PtGeSi in F-43m, no. 216 by DFT-HSE06 => lowest optical phonon at the zone centre (negative if imaginary) 63.13 cm⁻¹
CaS3 in Aea2, no. 41, -2.25% biaxial strain in the (001) plane, other dimensions held by DFT-r2SCAN (remark: doubtful) => mean electronic relative permittivity 5.781, long-wavelength refractive index (mean over directions) 2.404
MoZr5 in C2/m, no. 12, +1.2% biaxial strain in the (001) plane by r²SCAN+D3(BJ)-ATM => density of states within about 0.2 eV of the Fermi level 1.234 states/eV per atom, energy relative to the unstrained cell 3.333 meV/atom, mean in-plane stress, positive in tension 2.017 GPa
MgGa2GeN4 in I-42m by PET-OMAD-S (machine-learned potential) => lowest optical phonon at the zone centre (negative if imaginary) 198.2 cm⁻¹, mean lattice thermal conductivity at 300 K 71.93 W/(m K), lattice thermal conductivity across the c axis at 300 K 72.29 W/(m K), lattice thermal conductivity along the c axis at 300 K 71.22 W/(m K), mean lattice thermal conductivity at 300 K with a single isotope of each element 77.94 W/(m K)
In2GaAlSb4 in Amm2 by HISS => calculated band gap 0.91 eV
α-Ti in P63/mmc by BEEF-vdW => volume 17.3 Å³ per atom; vs experiment: volume 17.64 Å³/atom (diffraction)
CuLaP in I41md, no. 109 by vdW-DF-cx => density of states within about 0.2 eV of the Fermi level 0.659 states/eV per atom
InNiAu in F-43m, no. 216 by PET-OMat-S (machine-learned potential) (remark: without LO-TO splitting) => highest zone-center phonon 157 cm⁻¹
AlWTi in Cmcm, no. 63 by DFT-HSE06 (remark: without LO-TO splitting) => highest zone-center phonon 360 cm⁻¹
Be3Hg2S5 in R3m, no. 160 by PET-OMat-S (machine-learned potential) => formation energy -0.54 eV per atom
Al3CoSc3Ge2 in P-62m, no. 189 by SCAN+rVV10 => density of states within about 0.2 eV of the Fermi level 0.284 states/eV per atom
ScSe in P63/mmc, no. 194 by DFT-HSE06 => density of states within about 0.4 eV of the Fermi level 0.472 states/eV per atom, highest zone-centre vibration of the computed cell 256.3 cm⁻¹
BeTe in P42/mnm, no. 136, at 4 GPa by DFT-PBEsol => volume 21.8 Å³ per atom
beta-PbO, +0.5% biaxial strain in the (100) plane by DFT (LDA) (remark: without LO-TO splitting) => highest zone-center phonon 425 cm⁻¹
Li4KNBr2 in R-3m, no. 166 by DFT (LDA) => hole mass (harmonic mean over directions) 1.012 m_e
NiRu in Pmmn, no. 59 by DFT-PBEsol => electron-phonon coupling constant λ 0.322, electrons' mean free path at 300 K 6.413 nm
Li2RbAs in R-3m, no. 166, on the lattice of RbLi2Sb by DFT-PBEsol => mean distance to the nearest neighbour 2.892 Å, mean distance from the As site to its 6 nearest neighbours 2.760 Å
CdCuAgSc in F-43m, no. 216 by DFT-PBEsol => density of states within about 0.2 eV of the Fermi level 0.614 states/eV per atom, mean Fermi velocity 5.135 10⁵ m/s, shear modulus (Hill average) 32.60 GPa, Young's modulus (Hill average) 88.36 GPa, elastic constant C11 118.6 GPa, elastic constant C12 93.31 GPa
Ga4AsSb3 in R3m by DFT-PBEsol => calculated band gap 0.00 eV; vs experiment: GaAs0.25Sb0.75 (alloy, F-43m): band gap 0.68 eV (polycrystal, 300 K, optical)
Zr2Al in I4/mmm by DFT-PBEsol => density of states within about 0.2 eV of the Fermi level 0.844 states/eV per atom, mean Fermi velocity 3.740 10⁵ m/s, Drude plasma energy (mean over directions) 4.667 eV, Drude plasma energy (in the basal plane) 5.019 eV, Drude plasma energy (along c) 3.868 eV, resistivity times mean free path, ρλ (mean over directions) 10.69 10⁻¹⁶ Ω m²
LiKSe in Pnma, no. 62 by DFT-r2SCAN => density 2.874 g/cm³, mean distance to the nearest neighbour 2.835 Å, lattice constant a 7.849 Å, lattice constant b 4.538 Å, lattice constant c 8.112 Å, mean distance from Se to its 4 nearest neighbours 2.755 Å
AlZn3Ca in I4mm, no. 107 by r²SCAN+rVV10 => volume 18.8 Å³ per atom
Ti6O in P-31m, no. 162, +3.6% uniaxial strain along [0001] by DFT-PBEsol (remark: without LO-TO splitting) => highest zone-center phonon 501 cm⁻¹
AlFe4VSi2 in R-3m, no. 166, -0.75% biaxial strain in the (10-10) plane by SevenNet-l3i5 (machine-learned potential) (remark: without LO-TO splitting) => highest zone-center phonon 360 cm⁻¹